Calculated properties

Ni₃Sn₄ (space group C2/m) | r2SCAN | formation energy: -0.17 eV/atom [lab value: formation enthalpy = -168 kJ/mol, or -0.249 eV per atom]
NaLiSiH₆ (space group F4̄3m) | PBEsol+D3(BJ) | formation energy: -0.14 eV/atom
anatase TiO2 (space group I41/amd) | PBE | formation energy: -3.03 eV/atom [lab value: formation enthalpy = -941.4 kJ/mol (anatase, 298 K)]
Hf4VCN4 (space group R3m) | LDA (remark: doubtful: it includes the strain energy of another functional's geometry) | formation energy: -1.76 eV/atom
Tm₂Co₁₅Al₂ (space group R3̄m) | PBE | formation energy: -0.18 eV/atom
Co₅CuSn₂ (space group Pmm2) | MACE-MPA-0 (machine-learned potential) | formation energy: 0.08 eV/atom
ZrHf₃O₈ (space group Pmmm) | WC (remark: doubtful: it includes the strain energy of another functional's geometry) | formation energy: -3.64 eV/atom
YSc₂InN₄ (space group I4̄m2) | LDA (remark: doubtful: it includes the strain energy of another functional's geometry) | formation energy: -1.62 eV/atom
NiSiC (space group F4̄3m) | PET-OMat-S (machine-learned potential) | formation energy: 0.85 eV/atom
KBC7 (space group Amm2) | PBEsol | formation energy: -0.12 eV/atom
CaHfCu7Hg3 (space group Pm) | MACE-MPA-0 (machine-learned potential) | formation energy: 0.00 eV/atom
TlPbI3 (space group Pm-3m) | PBE | formation energy: -0.64 eV/atom
SiPb (space group P63mc) | PET-OMAD-S (machine-learned potential) | formation energy: 0.46 eV/atom
MnSi (space group P6₃/mmc) | PBEsol (remark: doubtful: it includes the strain energy of another functional's geometry) | formation energy: 0.34 eV/atom [lab value: MnSi (P213): formation enthalpy = -58.8 kJ/mol (298 K)]
AgAlW₂O₈ (space group P2/c) | r2SCAN | formation energy: -2.27 eV/atom
K₂ReI₆ (space group Fm3̄m) | PBE | formation energy: -0.75 eV/atom
TiWO₅ (space group Amm2) | PBE | formation energy: -2.44 eV/atom
Zr₁₀CrSb₅ (space group I422) | PBE | formation energy: -0.59 eV/atom
HfMoN (space group P3m1) | PBE (remark: doubtful: it includes the strain energy of another functional's geometry) | formation energy: -0.88 eV/atom
Co2NiIn (space group I4/mmm) | TPSS (remark: doubtful: it includes the strain energy of another functional's geometry) | formation energy: 0.14 eV/atom
HfZr₃N₄ (space group Cmmm) | LDA (remark: doubtful: it includes the strain energy of another functional's geometry) | formation energy: -2.19 eV/atom
Sn₃GeSe₈ (space group P2/m) | PBE (remark: doubtful: it includes the strain energy of another functional's geometry) | formation energy: -0.27 eV/atom
β-Mg3As2 (space group P-3m1) | PBEsol | formation energy: -0.61 eV/atom [lab value: Mg3As2 (cubic, Ia-3): formation enthalpy = -421 kJ/mol]
Pb₃C₂Ge (space group P6₃mc) | PET-OMat-S (machine-learned potential) | formation energy: 1.15 eV/atom